First-principles data

layered CrLiO<sub>2</sub>, +1.6% uniaxial strain parallel to [0001]
functional: HSE03
remark: not the ground state
largest atomic spin magnetic moment: 2.869 μB
expt.: unstrained CrLiO2 (R-3m): ordered moment 2.68 μB (for Cr, neutron diffraction)

trigonal SnMg<sub>4</sub>SiO<sub>8</sub> (space group P3m1, trigonal), +1% uniaxial strain parallel to [1-100]
functional: HSE03
theoretical bandgap energy: 4.50 eV

monoclinic Co<sub>2</sub>Ta<sub>2</sub>SiGe (space group Pm, monoclinic), keeping the Ta<sub>2</sub>Pt<sub>2</sub>SiGe lattice
functional: AM05
N(E) within ~0.2 eV of E<sub>F</sub>: 0.806 states/eV per atom

monoclinic PbSnPd<sub>6</sub>In<sub>4</sub> (space group C2/m, monoclinic)
functional: r²SCAN
In-site bond length averaged over the 14 nearest neighbours: 3.055 angstrom